ScZr2N3 [Immm] by r2SCAN => surface energy of the lowest termination of the easiest face 1.57 J/m², work function of the lowest termination of the easiest face 2.01 eV
N2S3O5 [P21/c, no. 14] by r2SCAN+rVV10 => density 2.44 g/cm³, energy above competing phases 207 meV/atom, cohesive energy 3.91 eV/atom
Ca3AsP2 [P-62m] by HSE06 => volume 24.9 Å³/atom
Hf7Nb(P2O7)8 [P1] by r2SCAN => volume 14.7 Å³/atom
Hf3TaO [Pm-3m] by r2SCAN => formation energy -1.08 eV/atom
Ti4Y3ErSi2O18 [P21, no. 4] by r2SCAN (remark: 4f moments left out) => net magnetic moment 0.00 μB/atom
InSb3Se6 [P21/m, no. 11], neutral selenium vacancy, Se-rich regime by HSE06+D3 => formation energy 1.65 eV
C11b CuHf2, (107) face by r2SCAN => work function 3.89 eV
aluminum arsenite (AlAsO3) [R-3, no. 148] by the single-layer tool (HSE06, on r2SCAN+D4's structure) => band gap of a free layer in HSE06 6.02 eV
cesium gallium selenide CsGaSe3 [P21/c, no. 14] by PBEsol => volume 31.6 Å³/atom; vs lab value: volume 32.34 Å³/atom (diffraction)
intermetallic La6Ir3Ag [P21/m, no. 11] by r2SCAN+rVV10 => calculated band gap 0.00 eV
titanium tin oxide TiSn2O6 [P-421m, no. 113], neutral oxygen vacancy, O-rich regime by r2SCAN => formation energy 4.40 eV
hafnium niobium telluride HfNbTe4 [P-3m1, no. 164] by r2SCAN+rVV10 => formation energy -0.72 eV/atom
NiAs-type scandium monotelluride [P63/mmc, no. 194] by r2SCAN+rVV10 => formation energy -1.36 eV/atom
Na2Ti3O7-type lithium trititanate by HSE06 => calculated least direct gap 4.85 eV
calcium tin oxide Ca3Sn2O7 [Cmc21, no. 36] by r2SCAN => density 4.99 g/cm³, energy above competing phases 25 meV/atom, cohesive energy 5.33 eV/atom
magnesium nickel antimonide MgNiSb2 [P-3m1, no. 164] by r2SCAN => net magnetic moment 0.00 μB/atom
niobium copper silicide NbCuSi [Pnma, no. 62], (210) face, slab: large by r2SCAN => adsorption energy of H by r2SCAN -0.55 eV, adsorption energy of S by r2SCAN -2.18 eV, adsorption energy of H less that of S by r2SCAN 1.63 eV
chalcopyrite SnBeAs2, temperature: 300, doping: 20 by r2SCAN => complexity factor with 10²⁰ electrons per cm³ at 300 K 2.6, ratio of the best axis's peak power factor with electrons at 300 K to the worst axis's at that doping 8.0, complexity factor with 10²⁰ holes per cm³ at 300 K 2.4, ratio of the best axis's peak power factor with holes at 300 K to the worst axis's at that doping 1.2
ruthenium boride Ru2B3 [P63/mmc, no. 194], temperature: 1600 by PET-MAD corrected by r2SCAN, by classical dynamics at 300 K => linear thermal expansion at 300 K in dynamics under a potential corrected by DFT 7.2 10⁻⁶/K
inverse spinel zinc orthostannate [Imma, no. 74], interstitial iron atom by r2SCAN (remark: with one Zn atom pushed out of its site) => volume that one added Fe atom takes up 26.1 Å³
K3BiO4 [P-1] by r2SCAN+rVV10 => net magnetic moment 0.00 μB/atom
samarium beryllium gallium oxide Sm2BeGa2O7 [P-421m, no. 113], (111) face by r2SCAN (remark: may be polar) => surface energy 1.39 J/m2
CdAsP [I212121, no. 24] by a search for surface states (r2SCAN) (remark: may differ on a face or cut of like energy) => calculated semilocal surface band gap 0.32 eV